First-principles data

r²SCAN run on Nb₄VRh₅ (P4/mmm), +1.5% biaxial strain in the (001) plane finished: V/N = 15.4 Å³/atom
GGA-PBEsol run on MgCdSc3Ag (I4/mmm) finished: V/N = 20.9 Å³/atom
OFR2 run on ordered Cd₀.₅Zn₀.₅Te (Amm2) finished: V/N = 27.0 Å³/atom
MACE-MPA-0 (machine-learned potential) run on NbPt₈ (I4/mmm) finished: V/N = 15.8 Å³/atom
HSE run on Sr₄Hf₃TiO₁₁ (Pm) finished: V/N = 14.1 Å³/atom
GGA-PBEsol run on Ga₄SiC₄ (P6₃mc), -0.75% biaxial strain in the (0001) plane finished: V/N = 11.7 Å³/atom
TM run on In₂Al₄P₃Sb₃ (P3m1) finished: V/N = 26.0 Å³/atom
GGA-PBEsol run on SrBi₂O₆ (P3̄1m), at 7.5 GPa finished: V/N = 14.7 Å³/atom [experimental value: SrBi2O6 (P-31m) at ambient pressure: volume = 15.77 Å³/atom (diffraction)]
PET-MAD-S 1.6 (machine-learned potential) run on 4H-ZnS (P63mc), -2% uniaxial strain along [1-100] finished: V/N = 19.4 Å³/atom [experimental value: unstrained ZnS (4-layer polytype, P63mc): volume = 19.81 Å³/atom (diffraction)]
TM run on LaAsSb (P4/nmm) finished: V/N = 26.4 Å³/atom
PET-OMat-S (machine-learned potential) run on Ir₈Ni (I4/mmm) finished: V/N = 14.2 Å³/atom
rVV10 run on C4H6Se2 (Fdd2) finished: V/N = 13.2 Å³/atom
r²SCAN run on ZrTaGaC (P6₃mc) finished: V/N = 15.4 Å³/atom
GGA-PBEsol run on Al₂TeO₆ (P3̄1m), -3% biaxial strain in the (11-20) plane finished: V/N = 9.0 Å³/atom
r²SCAN run on Ni2GeSi (P21/m), -2% biaxial strain in the (001) plane finished: V/N = 12.4 Å³/atom
HSE run on Hf₃Fe₂Ni (I4/mmm) finished: V/N = 15.6 Å³/atom
GGA-PBEsol run on AuLi₄ (I4/m) finished: V/N = 15.7 Å³/atom
BEEF-vdW run on Rb2NaCoH6 (P-3m1) finished: V/N = 17.2 Å³/atom
HSE06+D3(BJ) run on C₂₀H₁₀N₂ (P1̄), at 4.5 GPa finished: V/N = 8.3 Å³/atom [experimental value: C20H10N2 (P-1) at ambient pressure: volume = 10.24 Å³/atom (100 K, diffraction)]
GGA-PBEsol run on W3Mo4 (Fmm2), +1.6% uniaxial strain along [001] finished: V/N = 15.6 Å³/atom
PET-MAD-S 1.6+D3(BJ) (machine-learned potential) run on C5H13Cl3N2Zn (P21), at 6 GPa finished: V/N = 8.6 Å³/atom [experimental value: C5H13Cl3N2Zn (P21) at ambient pressure: volume = 11.21 Å³/atom (293 K, diffraction)]
GGA-PBEsol run on Mg₃Al (I4/mmm) finished: V/N = 20.7 Å³/atom
r²SCAN run on AgCuO₂ (P2₁/c) finished: V/N = 11.6 Å³/atom [experimental value: volume = 11.88 Å³/atom (diffraction)]
GGA-PBEsol run on FeCuSb₂O₆ (R3) finished: V/N = 13.2 Å³/atom